At the LDA level, Al3PAs2 (space group I-4m2) shows a v_t (polycrystal) of 3.654 km/s and an elastic-constant Debye temperature T_D of 434.8 K.
At the PBE level, GaB2N2P (space group P3m1) shows a v_t (polycrystal) of 5.261 km/s and an elastic-constant Debye temperature T_D of 807.9 K.
At the MACE-MPA-0 (machine-learned potential) level, R8 silicon (space group R-3) (remark: doubtful: this method may have relaxed the cell to another structure than the given one) shows a v_t (polycrystal) of 4.439 km/s and an elastic-constant Debye temperature T_D of 552.6 K. In the lab, Si (Fd-3m) shows a Debye temperature of 649 K (0 K, from elastic constants). In the lab, Si (diamond, Fd-3m) shows a transverse speed of sound of 5845 m/s (298 K).
According to PW91, Al3NP2 (space group I-4m2) has a v_t (polycrystal) of 4.676 km/s and an elastic-constant Debye temperature T_D of 601.6 K.
At the vdW-DF-cx level, MnVTa2 (space group P2/m) shows a v_t (polycrystal) of 2.491 km/s and an elastic-constant Debye temperature T_D of 338.4 K.
According to Stillinger-Weber (force field), HgCd3STe3 (space group Imm2) has a v_t (polycrystal) of 1.840 km/s and an elastic-constant Debye temperature T_D of 193.8 K.
According to PBEsol, AlGaAs2 (space group Pmn21) has a v_t (polycrystal) of 2.987 km/s and an elastic-constant Debye temperature T_D of 348.6 K.
According to PBEsol, NiW3 (space group Pm-3m) (remark: doubtful) has a v_t (polycrystal) of 2.267 km/s and an elastic-constant Debye temperature T_D of 312.3 K.
At the PBE level, rock-salt MgSe (space group Fm-3m) shows a v_t (polycrystal) of 3.185 km/s and an elastic-constant Debye temperature T_D of 381.4 K.
At the EAM (force field) level, TaW2Mo (space group C2/m) (C2/m order with 67% unlike pairs) shows a v_t (polycrystal) of 2.730 km/s and an elastic-constant Debye temperature T_D of 358.3 K.
According to r2SCAN+rVV10, yttrium nitride (space group P63/mmc) (initially NiAs-type) has a v_t (polycrystal) of 4.076 km/s and an elastic-constant Debye temperature T_D of 547.7 K.
According to SevenNet-0 (machine-learned potential), ScGeSbTe4 (space group Cccm) has a v_t (polycrystal) of 1.874 km/s and an elastic-constant Debye temperature T_D of 198.0 K.
According to MACE-MPA-0 (machine-learned potential), In2PAs (space group P-4m2) has a v_t (polycrystal) of 2.218 km/s and an elastic-constant Debye temperature T_D of 243.4 K.
According to PBEsol, AlW (space group Cmmm) has a v_t (polycrystal) of 2.691 km/s and an elastic-constant Debye temperature T_D of 363.3 K.
At the MACE-MPA-0 (machine-learned potential) level, CrWTaC (space group P-6m2) shows a v_t (polycrystal) of 2.467 km/s and an elastic-constant Debye temperature T_D of 347.0 K.
According to MACE-MPA-0 (machine-learned potential), ST12 carbon has a v_t (polycrystal) of 11.07 km/s and an elastic-constant Debye temperature T_D of 2048 K. In experiments on C (Fd-3m), the transverse speed of sound is 12.35 km/s (295 K, Voigt-Reuss-Hill average of measured elastic constants). In experiments on C (diamond, Fd-3m), the Debye temperature is 2240 K (0 K).
At the PBE level, wurtzite InP (space group P63mc) shows a v_t (polycrystal) of 2.595 km/s and an elastic-constant Debye temperature T_D of 288.9 K. Experiment gives InP (zincblende, F-43m) a transverse speed of sound of 3.103 km/s (300 K, one of two shear modes) and a Debye temperature of 321 K (300 K).
At the PBE level, SnGeC6 (space group P-42m) shows a v_t (polycrystal) of 5.396 km/s and an elastic-constant Debye temperature T_D of 834.9 K.
At the PBEsol level, cobalt(II,III) oxide (space group Fd-3m) shows a v_t (polycrystal) of 3.612 km/s and an elastic-constant Debye temperature T_D of 579.5 K. In the lab, it shows a Debye temperature of 525 K (298 K, diffraction, neutron temperature factor).
According to PET-OMAD-S (machine-learned potential), zinc blende indium nitride has a v_t (polycrystal) of 2.740 km/s and an elastic-constant Debye temperature T_D of 366.3 K. As measured, InN (P63mc) has a Debye temperature of 660 K (298 K).
According to PBEsol, rock salt gallium nitride has a v_t (polycrystal) of 4.565 km/s and an elastic-constant Debye temperature T_D of 713.1 K. In the lab, GaN (P63mc) shows a transverse speed of sound of 4.44 km/s (from the single-crystal elastic constants) and a Debye temperature of 653 K (single crystal, from elastic constants, average of measured single-crystal elastic constants).
At the PBEsol level, zinc blende SnGe shows a v_t (polycrystal) of 2.337 km/s and an elastic-constant Debye temperature T_D of 252.9 K.
According to PBEsol, InSb-IV (space group Cmcm) has a v_t (polycrystal) of 1.722 km/s and an elastic-constant Debye temperature T_D of 190.8 K. When InSb (F-43m) is measured, the transverse speed of sound is 1.91 km/s (293 K). When InSb (zincblende, F-43m) is measured, the Debye temperature is 200 K (from elastic constants).
At the PBEsol level, ZrNbNO3 (space group P21) shows a v_t (polycrystal) of 4.126 km/s and an elastic-constant Debye temperature T_D of 613.7 K.
At the PBEsol level, cubic BaTiO3 (space group Pm-3m) shows a v_t (polycrystal) of 4.349 km/s and an elastic-constant Debye temperature T_D of 616.6 K. Experiment gives BaTiO3 (P4mm) a transverse speed of sound of 3.03 km/s (density 5.5 g/cm3).
At the PBEsol level, Ga4PAs2Sb (space group Pmm2) shows a v_t (polycrystal) of 2.821 km/s and an elastic-constant Debye temperature T_D of 326.1 K.
At the PBE level, Zn3CdS3Se (space group Cm) shows a v_t (polycrystal) of 2.405 km/s and an elastic-constant Debye temperature T_D of 284.2 K.
According to PBEsol, antiperovskite ZnFe3C has a v_t (polycrystal) of 3.881 km/s and an elastic-constant Debye temperature T_D of 589.6 K.
At the optB88-vdW level, Zn5Se4Te (space group Imm2) shows a v_t (polycrystal) of 2.180 km/s and an elastic-constant Debye temperature T_D of 248.2 K.
At the LDA level, Al3As2Sb (space group I-4m2) shows a v_t (polycrystal) of 3.091 km/s and an elastic-constant Debye temperature T_D of 353.4 K.
At the r²SCAN level, NiPtW2 (space group Pmmm) shows a v_t (polycrystal) of 2.309 km/s and an elastic-constant Debye temperature T_D of 318.6 K.
At the r²SCAN level, ScGaSi2O7 (space group C2) shows a v_t (polycrystal) of 4.438 km/s and an elastic-constant Debye temperature T_D of 668.1 K.